Computed values

* Y2GeI2 (R-3m): PBE+D3(BJ) atomic volume 32 A^3/atom
* Sr2PbHfO6 (Fm-3m): optB88-vdW atomic volume 15 A^3/atom
* NbHfS$_{4}$ (P2/m): rev-vdW-DF2 atomic volume 20 A^3/atom
* PbBeP$_{2}$ (R3m): GGA-PBEsol atomic volume 21 A^3/atom
* SnGeBi$_{4}$Te$_{8}$ (C2/m): rev-vdW-DF2 atomic volume 33 A^3/atom
* RbBr (Pm-3m): DFT-LDA atomic volume 31 A^3/atom; vs experiment: RbBr (Fm-3m): volume 40.65 Å³/atom (diffraction)
* Mg2ZnIn (Imm2): r2SCAN meta-GGA atomic volume 21 A^3/atom
* Co$_{2}$CuNaO$_{4}$ (P-1): r2SCAN meta-GGA atomic volume 9 A^3/atom